Benchmark for NH4CuPO4·H2O (Pmn21)

Volume: calculated: r2SCAN+U+rVV10 8.26 Å³/atom; r2SCAN+rVV10 8.26 Å³/atom | experiment: 8.38 Å³/atom (diffraction)